NbWMo intermetallic (C2/m)
functional: r²SCAN
volume: 16.4 Å³/atom

lutetium zinc nitride (Lu$_{3}$ZnN) (P4/mmm)
functional: SevenNet-0 (machine-learned potential)
volume: 19.3 Å³/atom

r-BN (R3m), under 1.5 GPa
functional: r2SCAN+rVV10
calculated band gap: 4.53 eV
observed: BN (3-layer polytype, R3m) at ambient pressure: optical gap = 5.95 eV (8 K, micro-photoluminescence)

ytterbium bromide (YbBr$_{2}$) (P$\bar{3}$m1)
functional: rVV10
remark: doubtful: two programs disagree under rVV10
hole mass (harmonic mean over directions): 5.609 m_e

Ge$_{3}$S$_{5}$Te (P3m1), with the lattice vectors of Hf$_{3}$S$_{5}$Te
functional: r2SCAN+rVV10
calculated band gap: 0.00 eV

La$_{2}$Ni$_{3}$MnSn$_{4}$ intermetallic (P$\bar{4}$m2)
functional: GGA-PBEsol
remark: not the ground state
net magnetic moment: 0.32 μB/atom

WMo (Cmm2)
functional: r²SCAN
lattice constant a: 3.162 Å
lattice constant b: 4.480 Å
lattice constant c: 17.89 Å
density: 14.66 g/cm³
mean distance to the nearest neighbour: 2.737 Å

CdO (Fm-3m)
functional: GGA-PBEsol
elastic constant C44: 46.27 GPa
Poisson's ratio (Hill average): 0.351
longitudinal speed of sound in a polycrystal: 5.060 km/s
transverse speed of sound in a polycrystal: 2.426 km/s
elastic Debye temperature: 345.3 K
observed: Debye temperature = 255 K (NaCl type, 298 K, diffraction, X-ray Debye-Waller factors)

CuMn2Se4 (Fd-3m), spins up-up-down-down
functional: OFR2
largest spin moment on one atom: 3.066 μB
energy relative to the parallel start: 3.964 meV per Mn atom

MnGeCl$_{4}$ (C2/m)
functional: PBEsol+DMFT
largest lasting moment of a d shell in the paramagnet: 4.870 μB
largest instantaneous moment of a d shell: 4.883 μB

C$_{22}$H$_{14}$N$_{2}$ (P2$_{1}$/c), under 4 GPa
functional: optB86b-vdW
mean electron effective mass: 1.23 m_e

CsIO$_{3}$ (R3m), ε$_{biax}$ = -2.4% in the (0001) plane
functional: r²SCAN
remark: doubtful: two programs disagree under PBEsol
mean electron effective mass: 0.56 m_e

C (C2/m), under uniaxial strain of +1% in the [100] direction
functional: r²SCAN
longest distance from C to its first shell of neighbours: 1.597 Å
mean transverse strain: -0.055 %

calcium mercury germanide (CaHgGe) (Pnma)
functional: MS1
remark: doubtful: it includes the strain energy of another functional's geometry
energy relative to the P63/mmc structure: 7.86 meV/atom

potassium zinc indium chloride (KZnInCl$_{6}$) (P312)
functional: GGA-PBEsol
elastic constant C33: 17.89 GPa
elastic constant C44: 7.87 GPa
Poisson's ratio (Hill average): 0.315
longitudinal speed of sound in a polycrystal: 3.251 km/s
transverse speed of sound in a polycrystal: 1.691 km/s
elastic Debye temperature: 187.1 K

C$_{4}$H$_{10}$Cl$_{2}$N$_{10}$Zn (C2/c), under 16 GPa
functional: rVV10
volume: 7.8 Å³/atom
observed: C4H10Cl2N10Zn (C2/c) at ambient pressure: volume = 11.06 Å³/atom (120 K, diffraction)

TaNbMo$_{8}$ intermetallic (P4/m), ε$_{biax}$ = +0.5% in the (100) plane
functional: GGA-PBEsol
density of states within about 0.2 eV of the Fermi level: 0.508 states/eV per atom
energy relative to the unstrained cell: 0.925 meV/atom
mean in-plane stress, positive in tension: 2.105 GPa

Mo2Co3 (R-3m)
functional: GGA-PBEsol
volume: 12.5 Å³/atom

zirconium tin telluride (ZrSnTe$_{10}$) (Amm2), under 6 GPa
functional: rev-vdW-DF2
remark: doubtful: it relaxed to a cell whose proportions differ from the given one's by over 8%
density of states within about 0.4 eV of the Fermi level: 0.498 states/eV per atom

Sr$_{4}$PBiS (I4mm)
functional: vdW-DF-cx
calculated smallest direct gap: 0.541 eV

lithium titanium niobium oxide (Li$_{2}$Ti$_{3}$NbO$_{8}$) (P4$_{3}$32)
functional: GGA-PBEsol
Poisson's ratio (Hill average): 0.304
longitudinal speed of sound in a polycrystal: 7.149 km/s
transverse speed of sound in a polycrystal: 3.792 km/s
elastic Debye temperature: 572.6 K

Co2ClI5 (Amm2), on the lattice of V2ClI5
functional: r2SCAN+rVV10
mean distance to the nearest neighbour: 2.489 Å
mean distance from the Co site to its first shell of neighbours: 2.296 Å

Ag9NTe3 (Pm-3m)
functional: BEEF-vdW
Poisson's ratio (Hill average): 0.426
longitudinal speed of sound in a polycrystal: 2.861 km/s
transverse speed of sound in a polycrystal: 1.027 km/s
elastic Debye temperature: 123.3 K

InSbTe$_{2}$ (C2/m), under 1 GPa
functional: r²SCAN
longest distance from Te to its first shell of neighbours: 3.509 Å
change in volume: -3.759 %

RaMgSbH (P3m1), with the lattice vectors of RaMgAsH
functional: r²SCAN
mean electron effective mass: 0.32 m_e

Sb$_{3}$Ga$_{3}$N$_{5}$As (P3m1)
functional: MS2
density of states within about 0.4 eV of the Fermi level: 0.213 states/eV per atom

TiWIr6 (P-6m2)
functional: rev-vdW-DF2
remark: doubtful: it includes the strain energy of another functional's geometry
formation energy: -0.56 eV/atom

magnesium cadmium zinc sulfide (Mg$_{2}$Cd$_{3}$ZnS$_{6}$) (P2/m), -3% [001] uniaxial strain, lateral dimensions fixed
functional: WC
remark: doubtful: the gap is so narrow that the bands may be crossed or inverted
calculated band gap: 0.08 eV

barium titanium fluoride (BaTiF$_{6}$) (R$\bar{3}$m)
functional: SOGGA
calculated band gap: 4.45 eV

TiNb$_{2}$Mn$_{3}$ intermetallic (P4/mmm)
functional: r²SCAN
formation energy: -0.04 eV/atom

Ir3AgCu2 (P3m1)
functional: MACE-MPA-0 (machine-learned potential)
formation energy: 0.17 eV/atom

Cr$_{4}$Al$_{11}$ intermetallic (P$\bar{1}$), under 12 GPa
functional: SOGGA
remark: doubtful: the cells may differ in a second way, such as a distortion that only some of them made, so their differences needn't come from the stated change
density of states within about 0.4 eV of the Fermi level: 0.507 states/eV per atom
largest spin moment on one atom: 0.000 μB